Computed values

1. ordered Si3.5Ge2.5C (C2), gallium dopant on a silicon site (site 2 of 4), dopant: Ga, 14.3%: r²SCAN (remark: doubtful: the cell may not be fully relaxed) computed widest gap near the Fermi level 0.489 eV
2. Mg4Zn3 (P6/mmm), neutral interstitial helium atom, Zn-rich environment, 42 atoms per supercell: r²SCAN defect formation energy 1.81 eV
3. HfFe4Al (F-43m), neutral hafnium antisite on the aluminum site, 24-atom simulation cell: SCAN+rVV10 density of states within about 0.4 eV of the Fermi level 0.634 states/eV per atom, spin polarisation near the Fermi level -3.73 %, net spin moment of the cell 27.8 μB, largest spin moment on one atom 1.987 μB
4. Te3As4 (C2/m): rev-vdW-DF2 density of states within about 0.4 eV of the Fermi level 0.194 states/eV per atom
5. BaNi3 (R-3m): PBEsol bulk modulus 81 GPa
6. ordered ZnS0.5Te0.5 (R3m), (11-20) surface plane, film thickness 6.1 Å: SCAN electron affinity 3.58 eV
7. Ba2AuP (R3m), (11-20) surface plane, film thickness 11.4 Å: PBEsol ionization energy 2.87 eV
8. Si3CGe2 (Imm2), neutral carbon interstitial, 30-atom supercell, referenced to the pure elements: LDA (remark: doubtful: it includes the strain energy of another functional's geometry) defect formation energy 1.81 eV
9. MnFeHfSi2 (I-4m2), neutral iron monovacancy, 25-atom simulation cell: r²SCAN density of states within about 0.4 eV of the Fermi level 0.420 states/eV per atom, spin polarisation near the Fermi level -0.67 %, net spin moment of the cell 21.48 μB, largest spin moment on one atom 2.834 μB
10. ordered Ge2.5Si1.5C (Imm2), (010) surface plane, film thickness 3.6 Å: PET-OMAD-S (machine-learned potential) surface energy 0.82 J/m2
11. Y5SiSe4 (I4/m), neutral Y vacancy (next to 5 Se and 1 Si), 30-atom cell: HSE06 density of states within about 0.4 eV of the Fermi level 0.280 states/eV per atom
12. Zr6FeBi2 (P31m): r²SCAN lattice constant a 7.926 Å, lattice constant c 3.653 Å
13. rhombohedral Ba2BiTaO6, niobium dopant on a bismuth site, 1/4 substitution: AM05 computed widest gap near the Fermi level 1.324 eV, computed gap between filled and empty levels 0.000 eV; vs measured: Ba2BiTaO6 (R-3): band gap = 3.2 eV (film, 40 nm, optical absorption)
14. Hf2Ti3Ge4 (P21/c): PBEsol lowest optical phonon at the zone centre (negative if imaginary) 91.75 cm⁻¹
15. LiBa2CuP2 (P-6m2): PBEsol (remark: doubtful: the gap is so narrow that the bands may be inverted) mean electron mass 0.46 m_e
16. MgZn3C4N8 (R-3m): PBEsol mean electron mass 0.64 m_e
17. MoNiSi (Pnma), (100) surface plane, film thickness 8.9 Å: HSE06 density of states within about 0.2 eV of the Fermi level 0.370 states/eV per atom
18. Pd4AuCu (P4/mmm), (101) surface, 10.7 Å film: MGGAC computed band gap 0.00 eV
19. 1T-TiS2 (P-3m1), Ba substituting for Ti, 11.1% Ba: HLE17 computed widest gap near the Fermi level 0.305 eV, computed gap between filled and empty levels 0.000 eV; vs measured: undoped TiS2 (CdI2 type, P-3m1): band gap = 0.3 eV (single crystal)
20. Hf12ZrAl3 (P4/mmm): rMS-RPBEl density of states within about 0.4 eV of the Fermi level 0.988 states/eV per atom
21. Cs2SnZn2Te4 (C2/m), (010) surface, 9.0 Å film: HSE06 electron affinity 2.55 eV
22. NiCu5Al4 (Cm), (010) surface plane, film thickness 8.1 Å: r²SCAN surface energy 1.55 J/m2
23. Mo6MnFeAl4C4 (Cm): PBEsol net moment 0.14 μB/atom
24. SrNiTeO6 (P312), (11-20) surface plane, film thickness 5.0 Å: r²SCAN computed band gap 1.23 eV
25. La3PdAl3Si2 (P31m), Sn substituting for Si, 1 in 12: MS-PBEl density of states within about 0.4 eV of the Fermi level 0.457 states/eV per atom
26. Fe5Ga (Cmmm), (100) surface plane, film thickness 5.9 Å: HSE06 computed band gap 0.00 eV
27. CoPt5, (110) slab, t_film ≈ 8 Å, surface ∥ parent {100}_cubic, outermost Co → Ni: LDA work function 5.63 eV
28. LiCaGaF6 (P312): HSE06 computed band gap 9.05 eV
29. Ag2Al (P4/nmm), (100) surface plane, film thickness 10.0 Å: AM05 (remark: doubtful) density of states within about 0.2 eV of the Fermi level 0.358 states/eV per atom
30. Ruddlesden–Popper Sr3Ti2O7 (I4/mmm), molybdenum dopant on a strontium site (12-fold site), dopant: Mo, 8.33%: DD-r2SCANH computed widest gap near the Fermi level 2.037 eV, computed gap between filled and empty levels 1.772 eV, net spin moment of the cell 4 μB, largest spin moment on one atom 2.825 μB; vs measured: undoped Sr3Ti2O7 (layered perovskite, I4/mmm): band gap = 3.2 eV
31. PdNiCu2 (R-3m), (11-20) surface plane, film thickness 3.9 Å: r²SCAN density of states within about 0.2 eV of the Fermi level 0.734 states/eV per atom, spin polarisation near the Fermi level -37.14 %, largest spin moment on one atom 0.748 μB
32. YCuBi2 (P4/nmm), (100) surface, 6.7 Å film: BLYP (remark: doubtful: it includes the strain energy of another functional's geometry) surface energy 0.42 J/m2